Benchmark for C3H4N3ORbS3 (P-1)

Volume. Calculations give 13.95 Å³/atom with r2SCAN+rVV10. In the lab it is 14.56 Å³/atom (299 K, diffraction).